Simulation summary

We ran DFT-PBEsol on Si5C (space group P-6m2) (remark: without LO-TO splitting) and found that its highest optical phonon frequency at Γ is 718 cm⁻¹. When YMn2Ga2 (space group I4/mmm) is calculated with DFT-PBEsol (remark: not the ground state; without LO-TO splitting), the highest optical phonon frequency at Γ is 268 cm⁻¹. When MoN (space group P63/mmc) (+2.4% biaxial strain in the (11-20) plane) is calculated with DFT-PBEsol (remark: without LO-TO splitting), the highest optical phonon frequency at Γ is 565 cm⁻¹. We ran DFT (LDA) on SnInAu (space group F-43m) (remark: without LO-TO splitting) and found that its highest optical phonon frequency at Γ is 120 cm⁻¹. When FrLi3S2 (space group P-3m1) (-1% biaxial strain in the (10-10) plane) is calculated with DFT-PBEsol (remark: without LO-TO splitting), the highest optical phonon frequency at Γ is 663 cm⁻¹. We ran DFT-PBEsol on Rb2NaP (space group P63/mmc) (+1.5% biaxial strain in the (0001) plane) (remark: without LO-TO splitting) and found that its highest optical phonon frequency at Γ is 168 cm⁻¹. We ran PET-OMAD-S (machine-learned potential) on W2CoB2 (space group Immm) (remark: without LO-TO splitting) and found that its highest optical phonon frequency at Γ is 628 cm⁻¹. We ran DFT-r2SCAN on HfCoGe2 (space group P4/nmm) (+1.5% biaxial strain in the (110) plane) (remark: without LO-TO splitting) and found that its highest optical phonon frequency at Γ is 311 cm⁻¹. When AuCdI3 (space group C2/m) is calculated with r2SCAN+D3(BJ) (remark: without LO-TO splitting), the highest optical phonon frequency at Γ is 143 cm⁻¹. We ran GFN1-xTB (tight binding) on rocksalt InP (space group Fm-3m) (+0.5% biaxial strain in the (110) plane) (remark: without LO-TO splitting) and found that its highest optical phonon frequency at Γ is 238 cm⁻¹. In the lab, unstrained InP (zinc blende (B3), F-43m) shows a highest zone-centre phonon of 306.9 cm⁻¹ (confocal micro-Raman). When LaLi5F8 (space group I-4m2) is calculated with DFT-HSE06 (remark: without LO-TO splitting), the highest optical phonon frequency at Γ is 544 cm⁻¹. We ran PET-OMat-S (machine-learned potential) on Ca2ZrMnO6 (space group Fm-3m) (on the lattice of Sr2ZrMnO6) (remark: without LO-TO splitting) and found that its highest optical phonon frequency at Γ is 783 cm⁻¹. When Al3Ni2 (space group I4/mmm) is calculated with DFT-HSE06 (remark: without LO-TO splitting), the highest optical phonon frequency at Γ is 387 cm⁻¹. When TiS (space group P-6m2) is calculated with DFT (LDA) (remark: without LO-TO splitting), the highest optical phonon frequency at Γ is 396 cm⁻¹. When KGaC2O6 (space group R-3) (on the lattice of KAlC2O6) is calculated with DFT-r2SCAN (remark: without LO-TO splitting), the highest optical phonon frequency at Γ is 1440 cm⁻¹. We ran DFT-r2SCAN on Au2Pt2Mo (space group P-3m1) (+2% uniaxial strain along [1-100]) (remark: without LO-TO splitting) and found that its highest optical phonon frequency at Γ is 230 cm⁻¹.